Benchmark for Cs3SiF7 (P4/mbm)

Volume
- calculated, r2SCAN+rVV10: 18.46 Å³/atom
- calculated, DFT-r2SCAN: 19.13 Å³/atom
- experiment: 19.35 Å³/atom (diffraction)